Calculated properties

Formula, Space group, Case, Functional, Remark, Result, observed
ordered NiSi0.25Ge0.75, #11, "+1.6% biaxial strain in (010), no Poisson relaxation", PET-OMat-S (machine-learned potential), -, strain energy per atom 6.007 meV per atom; mean in-plane normal stress in the tension-positive convention 4.359 GPa, -
LiBiSn2O6, P4/mmm, -, DFT-PBE, -, min. optical phonon freq. at Γ (imag. as negative) -240.4 cm⁻¹, -
lutetium orthotantalate, #13, uniaxial [100] strain of -0.75%, DFT-PBE, doubtful: this method may have relaxed the cell to another structure than the given one, a-axis lattice constant 4.969 Å; cell length b 5.782 Å; unit-cell parameter c 5.261 Å; density 9.241 g/cc; average nearest-neighbour interatomic distance 1.982 Å; shortest O–neighbor distance in the first coordination shell 1.901 Å, "LuTaO4 (M'-type fergusonite, P2/a, P2/c): a = 5.237, b = 5.424, c = 5.058 Å (ceramic, P2/a setting, powder XRD, on the paper's own axes); unstrained LuTaO4 (phase not stated): density = 9.75 g/cm³"
LiAgB2Si2, P-3m1, at 4.5 GPa, DFT-PBE, -, dilatation ΔV/V -5.418 %, -
1T-hafnium(IV) selenide, -, -, PBE+D3(BJ), -, a-axis lattice constant 3.717 Å; unit-cell parameter c 6.087 Å; density 7.669 g/cc; average nearest-neighbour interatomic distance 2.669 Å, "a = 3.748, c = 6.159 Å (octahedral coordination), density = 7.46 g/cm³"
zinc-blende InSb, F-43m, at 8 GPa, DFT-PBE, -, theoretical band-gap energy 0.3 eV, "InSb (cubic, F-43m) at ambient pressure: band gap = 0.18 eV (300 K)"
h-boron nitride, #194, -, DFT (LDA), -, V/N 9 A^3/atom, volume = 9.04 Å³/atom (diffraction)
Mg2HfTiO6, #25, -, MACE-MPA-0 (machine-learned potential), -, ΔHf -3.0 eV/atom, -